ordered Sn$_{0.5}$Ge$_{0.5}$ (space group #119) by DFT-PBE => V/N 24.4 Å³/atom
Ti-Ag-Cu-Al compound Ti$_{2}$AgCu$_{3}$Al$_{2}$ (space group #6) by DFT-PBE => V/N 14.9 Å³/atom
Be3HgO4 (space group I-42m) by PBEsol+U => V/N 9.0 Å³/atom
Mn-Fe-Pt-Pd compound MnFePtPd (space group #99) by MACE-MPA-0 (machine-learned potential) (remark: not the ground state) => V/N 14.7 Å³/atom
Ba$_{2}$TiSnO$_{6}$ (barium titanium tin oxide) (space group #123), uniaxial strain ∥ [001]: +1.2% by LDA+U => V/N 13.0 Å³/atom
half-Heusler NiMnSb (space group #216) by DFT-PBEsol => V/N 16.9 Å³/atom; vs measured: volume 17.16 Å³/atom (diffraction)
W (space group I4/mmm) by DFT-PBE => V/N 16.5 Å³/atom; vs measured: W (Im-3m): volume 15.85 Å³/atom (298 K, diffraction)
ordered W$_{0.5}$Mo$_{0.5}$S$_{2}$ (space group #187) by SevenNet-l3i5+D3(BJ) (machine-learned potential) => V/N 17.5 Å³/atom
Ge2STe (space group P4/mmm) by PBE+U => V/N 24.0 Å³/atom
Fe-Co-Pd compound FeCo$_{2}$Pd$_{5}$ (space group #6) by EAM (force field) => V/N 13.6 Å³/atom
InTaSe4 (space group P-6m2), at 2 GPa by optB88-vdW => V/N 23.0 Å³/atom
Al$_{5}$GaP$_{6}$ (aluminum gallium phosphide) (space group #157), +0.8% (0001) biaxial strain by DFT-PBE => V/N 21.1 Å³/atom
ordered InSe$_{0.75}$S$_{0.25}$ (space group #221) by PET-OMat-S (machine-learned potential) => V/N 25.3 Å³/atom
Sn$_{2}$AsI (space group #26), uniaxial strain ∥ [001]: -2.4% by rev-vdW-DF2 => V/N 31.2 Å³/atom
Zr$_{2}$CN (space group #166), +0.5% (0001) biaxial strain by DFT-PBE => V/N 12.7 Å³/atom
Ti$_{3}$NbSi$_{2}$Ge$_{2}$ (space group #47), uniaxial strain ∥ [010]: +2.25% by DFT-PBEsol => V/N 15.4 Å³/atom
Cs2PtI6 (space group Fm-3m), -2.4% biaxial strain in the (001) plane by DFT-r2SCAN => V/N 41.9 Å³/atom; vs measured: unstrained Cs2PtI6 (Fm-3m): volume 40.73 Å³/atom (diffraction)
ordered Ta$_{0.25}$Nb$_{0.75}$N (space group #5) by DFT-PBEsol => V/N 10.6 Å³/atom
AuSbPBr (space group P3m1), at 0.5 GPa by PBE+D3(BJ) => V/N 25.0 Å³/atom
GaAuSeTe (space group #24) by SevenNet-l3i5+D3(BJ) (machine-learned potential) => V/N 27.5 Å³/atom
PtNiSi$_{2}$ (platinum nickel silicide) (space group #31), +0.8% (100) biaxial strain by DFT-PBE => V/N 14.0 Å³/atom
Mo5Si3 (space group P63/mcm), -3% uniaxial strain along [0001] by DFT-PBE => V/N 14.4 Å³/atom; vs measured: unstrained Mo5Si3 (I4/mcm): volume 14.17 Å³/atom (diffraction)
ordered GaTe$_{0.5}$Se$_{0.5}$ (space group #160) by rev-vdW-DF2 => V/N 27.8 Å³/atom
CdCs$_{2}$S$_{2}$O$_{6}$ (space group #166), at a pressure of 6 GPa by DFT-PBE => V/N 16.6 Å³/atom
ordered LaMg$_{1.5}$Cd$_{2.5}$ (space group #38) by vdW-DF-C09 => V/N 25.1 Å³/atom
Pb2SnGe (space group P-4m2) by DFT (LDA) => V/N 34.3 Å³/atom
hexagonal molybdenum rhenium sulfide (Mo3ReS8) (space group P-6m2), P = 3 GPa by GFN1-xTB (tight binding) (remark: doubtful: it relaxed to a cell whose proportions differ from the given one's by over 8%) => V/N 16.9 Å³/atom
ordered In$_{0.75}$Al$_{0.25}$N (space group #12), uniaxial strain ∥ [010]: -1% by PET-MAD-S 1.6+D3(BJ) (machine-learned potential) => V/N 11.3 Å³/atom
PbCl2 (space group Fm-3m) by DFT-PBEsol => V/N 27.7 Å³/atom; vs measured: PbCl2 (Pnma): volume 25.91 Å³/atom (diffraction)
BaPb2Sn3O9 (space group P4/mmm) by MACE-MPA-0 (machine-learned potential) => V/N 14.2 Å³/atom
AlB$_{5}$Sb$_{6}$ (space group #189) by PBE+D3(BJ) => V/N 22.9 Å³/atom
ordered Ga$_{0.25}$Al$_{0.75}$N (space group #8) by DFT-PBE => V/N 10.9 Å³/atom